Computed values

Q: What does HSE06 hybrid DFT give for Cr3Ge (Pm-3n)?
A: The calculated band gap is 0.0 eV.
Measurements on it find a band gap of 0 eV (A15, a metal, no gap).

Task: estimate the HSE06 hybrid DFT result for HfTiO (P2/m) (1:1 superlattice).
Answer: calculated band gap 0.0 eV

Task: estimate the r²SCAN+D3(BJ) result for 4H-tin disulfide.
Answer: volume 23 Å³/atom

Q: What does r²SCAN+rVV10 give for TaSnS3Se (Pmc21)?
A: The density of states within about 0.4 eV of the Fermi level is 0.308 states/eV per atom.

Task: estimate the SevenNet-l3i5 (machine-learned potential) result for Sr2In2Sn3 (C2/m).
Answer: formation energy -0.4 eV/atom

Task: estimate the TM result for Y2PdAg (Fm-3m).
Answer: density of states within about 0.4 eV of the Fermi level 0.738 states/eV per atom

Task: estimate the DFT (PBEsol) result for BaLaLuO2 (P4/mmm) (1 + 1 superlattice).
Answer: density of states within about 0.4 eV of the Fermi level 0.768 states/eV per atom

Task: estimate the optB88-vdW+U result for CeSnO4 (P4/mmm) (1:1 superlattice).
Answer: volume 13 Å³/atom

Q: What does DFT (PBEsol) give for RhAuCd2In2 (P4mm) (1 + 1 superlattice)?
A: The formation energy is -0.2 eV/atom.

Task: estimate the SevenNet-0 (machine-learned potential) result for AlB2-type yttrium diboride.
Answer: elastic constant C44 114.6 GPa, Poisson's ratio (Hill average) 0.211, longitudinal speed of sound in a polycrystal 7.594 km/s, transverse speed of sound in a polycrystal 4.593 km/s and elastic Debye temperature 656.9 K

Task: estimate the HSE03 result for Sr4Hg3Ga (Pmm2).
Answer: volume 34 Å³/atom

Q: What does HSE06 hybrid DFT give for Cs2BaSrSb2 (Pmma) (2:2 superlattice)?
A: The hole mass (harmonic mean over directions) is 1.257 m_e.

Q: What does WC give for UBiTe (P4/nmm)?
A: The magnetic moment is 0.9 μB/atom.
As measured, it has a saturation moment per atom of 0.7333 μB (single crystal, along c, 2 K, VSM magnetisation against field).

Task: estimate the HSE06 hybrid DFT result for ordered Si0.5Ge0.5 (P21) (4:4 superlattice).
Answer: density 4.330 g/cm³, mean distance to the nearest neighbour 2.407 Å, lattice constant a 5.782 Å, lattice constant b 5.781 Å, lattice constant c 13.86 Å and β of the conventional cell 90.01 °

Q: What does vdW-DF-C09 give for YScTa2Ir4Sb4 (Pm) (1 + 1 superlattice) (remark: doubtful: it includes the strain energy of another functional's geometry)?
A: The formation energy is -0.7 eV/atom.

Q: What does r2SCAN meta-GGA give for VWNi8 (Pmmn) (2:2 superlattice)?
A: The formation energy is 0.0 eV/atom.